First-principles data

Crystal & Space group & System & experiment & Theory & Remark & Result \\
\hline
Ti3C2Al & P63/mmc & - & density 4.2 g/cm³ (312 MAX phase), a = 3.062, c = 18.544 Å (powder XRD) & PBEsol & - & density ρ 4.331 g/cm3; mean nearest-neighbour distance 2.216 angstrom; lattice parameter a 3.051 angstrom; c-axis lattice parameter 18.51 angstrom; average of the 6 shortest interatomic distances from the Al site 2.880 angstrom \\
MgCd3S4 & Amm2 & - & - & HSEsol & - & calculated band gap 2.37 eV \\
Sr$_2$NbRuO$_6$ & I4/m, #87 & - & - & vdW-DF & - & density of states N(E) averaged over approximately E$_F$ ± 0.2 eV 0.368 states/eV per atom; spin polarisation of the electronic states near the Fermi level -86.37 %; largest single-site spin moment (m$_{max}$) 0.738 μB \\
Ag$_3$Sb & Pm$\bar{3}$m, #221 & 20 GPa & - & revTPSS & - & density of states N(E) averaged over approximately E$_F$ ± 0.2 eV 0.265 states/eV per atom \\
cubic perovskite SrVO$_3$ & - & (111)-plane biaxial strain: +0.5% & unstrained SrVO3 (Pm-3m): a = 3.85 Å (polycrystal, 80% dense, 295 K, powder X-ray diffraction) & PBEsol & - & lattice parameter a 3.820 angstrom; density ρ 5.559 g/cm3; mean nearest-neighbour distance 2.067 angstrom; shortest O–X distance (X in the first shell) 1.910 angstrom; longest O–neighbour distance in the first coordination sphere 1.910 angstrom; out-of-plane strain ε$_⊥$ for the (111) orientation -0.328 % \\
ordered MoS$_{0.5}$Se$_{1.5}$ & - & freestanding sheet, in-plane ε$_{xx}$ = ε$_{yy}$ = +0.8% & - & PBEsol & doubtful & conduction band minimum below the vacuum level 4.17 eV \\
ZnNi$_3$O$_4$ & R$\bar{3}$m, #166 & - & - & vdW-DF & - & calculated band gap 1.06 eV \\
delafossite CuInO$_2$ & - & +2% (0001) biaxial strain, out-of-plane dimension fixed & - & PET-OMat-S+D3(BJ) (machine-learned potential) & - & energy difference ΔE with respect to the unstrained lattice 8.046 meV atom⁻¹; mean in-plane stress σ$_∥$ (positive = tensile) 4.413 GPa \\
ordered Ga$_{0.5}$Al$_{0.5}$Sb & R3m, #160 & (0001)-plane biaxial strain: +1.2% & - & PBEsol & - & volume per atom 29.5 Å^3/atom \\
ordered Mg$_{0.5}$Zn$_{0.5}$O & P3m1, #156 & (0001)-plane biaxial strain: +1% & - & PBE & without LO-TO splitting & highest optical phonon frequency at Γ 508 1/cm \\
SmO & Fm-3m & at 3 GPa & - & SevenNet-l3i5 (machine-learned potential) & without LO-TO splitting & highest optical phonon frequency at Γ 291 1/cm \\
ScBiAl$_2$O$_6$ & I$\bar{4}$2m, #121 & - & - & MACE-MPA-0 (machine-learned potential) & - & frequency of the lowest Γ-point optical mode (negative values denote imaginary frequencies) -236.5 1/cm \\